Calculated properties

We ran hybrid DFT (HSE06) on Ag2CuRu (P4mm) and found that its transverse speed of sound in a polycrystal is 1.943 km/s and its elastic Debye temperature is 264.4 K.
When AtH2Na3 (I4/mmm, #139) (under biaxial strain of +2% in the (001) plane, other dimensions fixed) is calculated with DFT (PBEsol), the energy relative to the unstrained cell is 2.610 meV/atom and the mean in-plane stress, positive in tension is 1.022 GPa.
When Al2As2GaInSb2 (Cm, #8) is calculated with hybrid DFT (HSE06), the theoretical band gap is 0.98 eV.
We ran DFT (PBEsol) on CaCuAl4Ge2 (R-3m) (on the lattice of CaAuAl4Ge2) and found that its lowest optical phonon at the zone centre (negative if imaginary) is 73.90 cm⁻¹.
We ran r²SCAN+D3(BJ) on KNaO6Zr2 (Cm, #8) and found that its highest zone-centre vibration of the computed cell is 960.4 cm⁻¹.
When Al4AsP3 (Amm2, #38) ((010) plane strained biaxially by -4.5%) is calculated with SCAN0, the theoretical smallest direct gap is 2.140 eV.
When ZrTiGe (I4/mmm) is calculated with HSE12s, the volume is 18.0 Å³/atom.
When GeK2MgTe4 (I-42m, #121) is calculated with DFT (r2SCAN), the lowest optical phonon at the zone centre (negative if imaginary) is 56.69 cm⁻¹.
We ran DFT (r2SCAN) on Nb3PtTa (Cmmm, #65) and found that its theoretical band gap is 0.00 eV.
When ZrCuPdAl (F-43m) is calculated with DFT (PBEsol), the formation energy is -0.61 eV/atom.
We ran vdW-DF-C09 on O4TaY (I41/amd, #141) (remark: doubtful: it includes the strain energy of another functional's geometry) and found that its formation energy is -3.39 eV/atom. In the lab, O4TaY (M' monoclinic, P2/c) shows a formation enthalpy of -2067 kJ/mol, or -3.571 eV/atom (powder, 298 K, oxide melt solution calorimetry with literature oxide enthalpies).
We ran DFT (r2SCAN) on Al3As5In2 (R3m, #160) and found that its lowest optical phonon at the zone centre (negative if imaginary) is 37.32 cm⁻¹, its mean lattice thermal conductivity at 300 K is 22.53 W/(m K), its lattice thermal conductivity across the c axis at 300 K is 27.04 W/(m K), its lattice thermal conductivity along the c axis at 300 K is 13.52 W/(m K) and its mean lattice thermal conductivity at 300 K with a single isotope of each element is 22.56 W/(m K).